DFT results

* Cs3AuO2 (Ibam): r2SCAN volume 30 Å³/atom [lab value: Cs3AuO2 (P21/c): volume = 28.83 Å³/atom (diffraction)]
* LiLaSnP2 (P21/m): r2SCAN volume 23 Å³/atom
* Ba3Fe4CrO12 (C2): r2SCAN+U formation energy -2.2 eV/atom
* CoScN (P4/nmm): r2SCAN volume 12 Å³/atom
* Rb3LuCl6 (R-3): PBE formation energy -2.2 eV/atom
* NiMn2OsO6 (P1): r2SCAN+U volume 11 Å³/atom
* (C2H2N4)(Cl2) (P-1): r2SCAN+D4 density 1.77 g/cm³, energy above competing phases 552 meV/atom
* CsSbF6 (R-3): r2SCAN+rVV10 volume 17 Å³/atom [lab value: volume = 18.62 Å³/atom (diffraction)]
* YMn6AlSi5 (P4mm): r2SCAN formation energy -0.4 eV/atom
* MgAl3SiAs5 (C2221): r2SCAN magnetic moment 0.0 μB/atom
* Hf2MnFe4Ir (Fd-3m): r2SCAN magnetic moment 1.5 μB/atom
* BaSn2 (I41/amd): LDA formation energy -0.6 eV/atom